Calculated properties

## tetragonal YCu2AlIn in I4mm, at 5 gigapascals
SevenNet-0 (machine-learned potential) results
cell volume per atom: 18 Å^3/atom

## tetragonal Ti5IrGa2 in I4/mmm
MS-B86bl results
cell volume per atom: 16 Å^3/atom

## PbO in Fm-3m
r2SCAN results
cell volume per atom: 18 Å^3/atom
lab value: PbO (P4/nmm): volume = 19.84 Å³/atom (diffraction)

## Sc4C3 in I-43d, -1.6% biaxial strain in the (110) plane
SevenNet-l3i5 (machine-learned potential) results
cell volume per atom: 13 Å^3/atom

## orthorhombic InNbF8 in Amm2
HSE06+D3 results
cell volume per atom: 13 Å^3/atom

## orthorhombic Li2TaNbO6 in Imm2
r2SCAN results
cell volume per atom: 12 Å^3/atom

## Sr4Ni3PdIn4 in Pm
MACE-MPA-0 (machine-learned potential) results
cell volume per atom: 24 Å^3/atom

## CaYLi2Pb2 in P-3m1
HSE06 results
cell volume per atom: 25 Å^3/atom